1. tetragonal SnSi2S5 (P41212, no. 92): r2SCAN+rVV10 cell volume per atom 23.3 Å^3/atom
2. Cr3Pt2N2 (P-3m1): DFT (PBEsol) cell volume per atom 10.4 Å^3/atom
3. HgZn3S4 (P-43m): r2SCAN+rVV10 cell volume per atom 20.8 Å^3/atom
4. trigonal Hf2Te3 (P3m1, no. 156): r2SCAN+D4 cell volume per atom 27.4 Å^3/atom
5. monoclinic GaCrO3 (C2/m, no. 12): hybrid DFT (HSE06) cell volume per atom 10.5 Å^3/atom
6. orthorhombic Ba3PO2N2H (Pnma, no. 62): DFT (r2SCAN) cell volume per atom 17.1 Å^3/atom
7. pyrite-type PtO2: DFT (r2SCAN) cell volume per atom 9.9 Å^3/atom
8. trigonal Pt6Cu2Be (P-31m, no. 162): DFT (r2SCAN) cell volume per atom 13.9 Å^3/atom
9. rhombohedral ScIn2Se4 (R-3m, no. 166): vdW-DF-cx cell volume per atom 27.1 Å^3/atom
10. InGa3(BO3)4 (R-3): r2SCAN+rVV10 cell volume per atom 9.0 Å^3/atom
11. orthorhombic Zr3N4: DFT (r2SCAN) cell volume per atom 12.4 Å^3/atom; vs observed: Zr3N4 (I-43d): volume 10.94 Å³/atom (diffraction)
12. orthorhombic LiAg2SbS4 (Pmn21, no. 31): r2SCAN+rVV10 cell volume per atom 23.0 Å^3/atom
13. tetragonal SrTaCN (P4/nmm, no. 129): r2SCAN+rVV10 cell volume per atom 16.0 Å^3/atom
14. rhombohedral ordered Mg0.5Cd0.5Te (R3m, no. 160): HSE06+D3 cell volume per atom 32.9 Å^3/atom
15. realgar (As4S4): r2SCAN+rVV10 cell volume per atom 24.7 Å^3/atom; vs observed: volume 25.03 Å³/atom (293 K, diffraction)
16. cubic ZnMnMo4O8 (F-43m, no. 216): r2SCAN+U cell volume per atom 12.3 Å^3/atom
17. monoclinic Rb4Sr2ZrNbO7N (Pc, no. 7): r2SCAN+rVV10 cell volume per atom 16.9 Å^3/atom
18. Nb2PtTe4 (C2/m): DFT (r2SCAN) cell volume per atom 24.0 Å^3/atom
19. CsMgF3 (Pm-3m): r2SCAN+rVV10 cell volume per atom 14.5 Å^3/atom
20. rhombohedral NaTi2(AsO4)3 (R-3, no. 148): DFT (r2SCAN) cell volume per atom 14.0 Å^3/atom
21. FeSi-type CrGe: DFT (PBEsol) cell volume per atom 13.0 Å^3/atom
22. tetragonal CaY2Al6 (I41/amd, no. 141): DFT (r2SCAN) cell volume per atom 20.4 Å^3/atom
23. tetragonal Hf3Ir2ZnSb4 (I-42d, no. 122): DFT (r2SCAN) cell volume per atom 20.5 Å^3/atom
24. tetragonal TiVSb4 (P4/mcc, no. 124): DFT (r2SCAN) cell volume per atom 21.4 Å^3/atom